First-principles data

Task: estimate the r2SCAN+rVV10 result for Fe4Ga3 (space group I4/mmm) (on the lattice of Fe4Al3).
Answer: N(E) within ~0.2 eV of E_F 0.472 states/eV per atom, spin polarisation of the electronic states near the Fermi level -30.93 % and maximum atom-resolved spin moment 2.677 Bohr magnetons

Q: What does PBEsol give for In2GaN3 (space group P-3m1) (remark: without LO-TO splitting)?
A: The ω_max(Γ) is 558 1/cm.

Q: What does PBEsol give for GaY (space group Cmcm)?
A: The crystal density is 5.687 g/cm^3, the average nearest-neighbour interatomic distance is 2.800 Å, the a-axis lattice constant is 4.280 Å, the length of lattice vector b is 10.79 Å, the c lattice constant is 4.013 Å and the avg. NN distance at the Ga site (2 neighbors) is 2.585 Å.
Experiment gives it a = 4.302, b = 10.86, c = 4.073 Å (on the paper's own axes).

Task: estimate the HSE03 result for L10 AlMn (biaxially strained by -0.8% in the (110) plane).
Answer: net magnetic moment μ 1.83 μ_B/atom

Task: estimate the vdW-DF3-opt1 result for SnZnP2 (space group P-4m2) (biaxially strained by +1% in the (001) plane).
Answer: calculated smallest valence-to-conduction band gap at the same k-point 0.436 eV
Measurements on SnZnP2 (chalcopyrite, I-42d) find a band gap of 1.45 eV (300 K, direct, undoped).

Task: estimate the PBEsol result for FeRuIr6 (space group Cmmm) (remark: not the ground state).
Answer: K_0 336 GPa

Task: estimate the SevenNet-l3i5 (machine-learned potential) result for Bi4O7 (space group P-1).
Answer: volume per atom 16.0 Å³ per atom
Experiment gives it a volume of 15.47 Å³/atom (diffraction).

Q: What does r2SCAN give for CsFrAt2 (space group P4/mmm) (biaxially strained by -0.8% in the (001) plane)?
A: The a-axis lattice constant is 6.677 Å, the c lattice constant is 4.782 Å, the crystal density is 6.043 g/cm^3, the average nearest-neighbour interatomic distance is 4.107 Å, the smallest first-neighbour distance of astatine is 4.107 Å and the longest At bond length in the first coordination shell is 4.107 Å.

Task: estimate the HSE06 result for CdInYLa (space group F-43m).
Answer: volume per atom 28.7 Å³ per atom

Q: What does MS-B86bl give for InIrBe4 (space group F-43m)?
A: The volume per atom is 10.7 Å³ per atom.

Q: What does PBEsol give for AlGa2PAs2 (space group I-4m2) (remark: doubtful)?
A: The static ε_r is 13.4.

Q: What does rVV10 give for Ge3Te4 (space group R-3m)?
A: The minimum optical phonon frequency ω_min at the Γ point (imaginary modes negative) is 17.99 1/cm.

Q: What does r2SCAN give for InGaAl2O6 (space group R-3) (-0.5% uniaxial strain along [0001]) (remark: without LO-TO splitting)?
A: The ω_max(Γ) is 715 1/cm.

Task: estimate the PBEsol result for PbAl4 (space group I4/m) (remark: without LO-TO splitting).
Answer: ω_max(Γ) 262 1/cm

Q: What does PBEsol give for MgAs2 (space group I4122) (under an applied pressure of 1 GPa)?
A: The calculated VBM–CBM gap is 0.73 eV.

Task: estimate the optB88-vdW result for HfMoCN (space group P-6) (remark: doubtful: it includes the strain energy of another functional's geometry).
Answer: E_form -0.65 eV/atom

Task: estimate the HSE06 result for ZrCuSe2 (space group P-3m1).
Answer: volume per atom 19.2 Å³ per atom

Task: estimate the r2SCAN+D4 result for tetradymite-type Bi2Te2Se (space group R-3m) (+3.6% shear, axes [11-20] and [1-100]).
Answer: energy relative to the unstrained structure 3.682 meV per atom and σ_shear 0.984 GPa

Q: What does r2SCAN give for LiAgSrSi2 (space group I-4m2) (in the SrAgCuSi2 lattice)?
A: The phonon-limited basal-plane resistivity at 300 K is 18.64 uOhm cm, the c-axis electron-phonon resistivity at 300 K is 12.13 uOhm cm, the electron-phonon coupling strength λ is 0.374 and the mean free path l_e of conduction electrons at 300 K is 9.581 nm.

Q: What does PET-OMAD-S (machine-learned potential) give for B4As3P (space group Cm)?
A: The volume per atom is 13.1 Å³ per atom.

Q: What does MS-B86bl give for Ti2N2O (space group C2/m) (remark: doubtful: it includes the strain energy of another functional's geometry)?
A: The E_form is -1.79 eV/atom.

Q: What does HISS give for GaTaTiC (space group P-3m1) (biaxially strained by +1.5% in the (0001) plane)?
A: The volume per atom is 13.9 Å³ per atom.

Task: estimate the CAM-B3LYP result for PdSrBr6 (space group R-3).
Answer: calculated VBM–CBM gap 4.37 eV

Q: What does AM05 give for Mg4Rb2KCsSb4 (space group I4mm)?
A: The volume per atom is 34.2 Å³ per atom.